Calculated properties

As measured, CoPt (P4/mmm) has an ordered moment of 1.7 μB (for Co, on a powder). L10 CoPt (P4/mmm) (spins ferromagnetic) was studied in rSCAN, where its N(E) within ~0.4 eV of E_F equals 0.855 states/eV per atom, its electron spin polarization in an energy window around E_F equals -63.57 % and its highest spin moment of any atom equals 2.114 μ_B.
Within DFT-PBEsol, Ag2InN2I (I-4m2) (+1.5% biaxial strain in the (001) plane, other dimensions held) is found to have a calculated VBM–CBM gap of 0.00 eV.
Experimentally, Pt (Fm-3m) has a volume of 15.09 Å³/atom (diffraction). body-centered cubic platinum was studied in MACE-MPA-0 (machine-learned potential), where its V/N equals 16.1 Å³/atom.
α-zirconium (+3% biaxial strain in the (10-10) plane, other dimensions held) was studied in MACE-MPA-0 (machine-learned potential), where its frequency of the lowest Γ-point optical mode (negative values denote imaginary frequencies) equals 71.60 cm^-1.
Experimentally, unstrained Cu (Fm-3m) has a volume of 11.79 Å³/atom (293 K, diffraction). Within GFN1-xTB (tight binding), hcp Cu (P63/mmc) (+2.4% biaxial strain in the (11-20) plane) is found to have a V/N of 14.3 Å³/atom.
Within DFT-PBEsol, Sn2Ge5Si (I-42m) (-1% biaxial strain in the (001) plane) is found to have a strain perpendicular to the (001) plane of 0.861 %.
YSb2BN4 (Cm) (at 6 GPa) was studied in MACE-MPA-0 (machine-learned potential), where its V/N equals 13.1 Å³/atom.
HgSO4 (F-43m) was studied in MACE-MPA-0 (machine-learned potential) (remark: doubtful: the cell is unstable against strain in DFT), where its elastic tensor component C11 equals 39.25 GPa, its elastic tensor component C12 equals 40.47 GPa and its elastic tensor component C44 equals -31.56 GPa.
SnGe6Pb (Pm) was studied in DFT (r2SCAN) (remark: doubtful), where its N(E) within ~0.2 eV of E_F equals 0.074 states/eV per atom.
Al2PAs (P3m1) was studied in GW (G₀W₀@PBE), where its calculated smallest direct gap equals 2.570 eV.
Experiment gives Ni4B3 (C2/c) a volume of 8.52 Å³/atom (diffraction). Within DFT (LDA), monoclinic Ni4B3 is found to have a V/N of 8.1 Å³/atom.
TiTaMo (Imma) (+1.8% shear strain between [100] and [001]) was studied in DFT-PBEsol, where its N(E) within ~0.2 eV of E_F equals 0.847 states/eV per atom, its strain energy per atom equals 0.806 meV atom⁻¹ and its shearing stress equals 0.878 GPa.
As measured, SrAu5 (P6/mmm) has a volume of 21.10 Å³/atom (diffraction). SrAu5 (P6/mmm) was studied in DFT (LDA), where its V/N equals 20.1 Å³/atom.
Pb3WO5BrCl (Cmcm) (-3% biaxial strain in the (010) plane, other dimensions held) was studied in DFT (r2SCAN) (remark: doubtful), where its strain energy per atom equals 17.39 meV atom⁻¹.
Within PW91, RbH8InN4 (P4/n) is found to have an effective mass of electrons of 0.42 m_0.
When Ni (Fm-3m) is measured, the volume is 10.94 Å³/atom (diffraction). hcp nickel (P63/mmc) was studied in DFT-PBE, where its V/N equals 10.9 Å³/atom.
ZrReS4 (P-6m2) (+1% biaxial strain in the (0001) plane, other dimensions held) was studied in LDA+SOC, where its N(E) within ~0.2 eV of E_F equals 0.583 states/eV per atom.
Cu2InScO4 (P-3m1) was studied in DFT-PBEsol (remark: doubtful), where its static relative permittivity equals 11.5.
PdTeSe (P3m1) was studied in DFT (LDA) (remark: doubtful: it includes the strain energy of another functional's geometry), where its E_form equals -0.32 eV per atom.
Within PBE+U, VWO5 (Pnma) is found to have a highest spin moment of any atom of 0.900 μ_B.
Zn2SSe (P3m1) (at 1 GPa) was studied in DFT (LDA), where its frequency of the lowest Γ-point optical mode (negative values denote imaginary frequencies) equals 31.44 cm^-1.
Mn3Co6Ga2Sb (P-3m1) was studied in DFT (r2SCAN) (remark: doubtful: the average over energy may be far from the value at the Fermi level itself, and can even change the other way), where its electron spin polarization in an energy window around E_F equals 14.99 %.
Experiment gives NaCl (Fm-3m) a band gap of 8.75 eV. Within HSE06@PBE, NaCl (sodium chloride) is found to have a calculated VBM–CBM gap of 6.30 eV.
NaGe2N3 (Cmc21) (-1.5% uniaxial strain along [010]) was studied in DFT-PBE, where its longest Ge bond length in the first coordination shell equals 1.894 angstrom and its avg. transverse strain ε_T equals 0.372 %.